| compound | symmetry | method | volume [Å³/atom] | experiment |
|---|---|---|---|---|
| orthopyroxene-type GeMnO3 | - | rVV10 | 12.6 | volume = 12.20 Å³/atom (diffraction) |
| rock-salt AgCl | Fm-3m | SCAN | 21.1 | volume = 21.33 Å³/atom (diffraction) |
| sinoite (N2OSi2) | - | r2SCAN0 | 11.7 | volume = 11.82 Å³/atom (diffraction) |
| Lu5Ge3 | P63/mcm | PET-MAD (a learned potential that was trained on r2SCAN), at its own relaxed structure and not DFT's | 22.7 | - |
| Pb3Zr5 | P63/mcm | r2SCAN+D4 | 23.5 | volume = 23.04 Å³/atom (diffraction) |
| CsYHgSe3 | Cmcm | HSEsol | 30.6 | volume = 30.65 Å³/atom (153 K, diffraction) |
| BaCuGd2O5 | Pnma | PBEsol | 13.8 | volume = 14.16 Å³/atom (diffraction) |
| Cs2I6Te | Fm-3m | revPBE | 56.7 | - |
| pyrochlore O7Ti2Y2 | Fd-3m | PBE0 | 11.6 | volume = 11.70 Å³/atom (293 K, diffraction) |
| eta-Ni3Ti | P63/mmc | r2SCAN | 11.4 | volume = 11.67 Å³/atom (diffraction) |
| SSeZr | P3m1 | HSE06 | 27.4 | - |
| B8Ce15N25 | R-3c | PBE | 12.6 | volume = 13.38 Å³/atom (diffraction) |
| ThSi2-type BaGe2 | - | HSE06+D3 | 26.5 | volume = 27.76 Å³/atom (diffraction) |
| β-GeS2 | P21/c | SCAN | 27.4 | volume = 25.78 Å³/atom (diffraction) |
| Si3V5 | I4/mcm | AM05 | 12.6 | volume = 13.21 Å³/atom (diffraction) |
| Ba3ClO10P3 | Pca21 | optB86b-vdW | 16.5 | volume = 16.64 Å³/atom (293 K, diffraction) |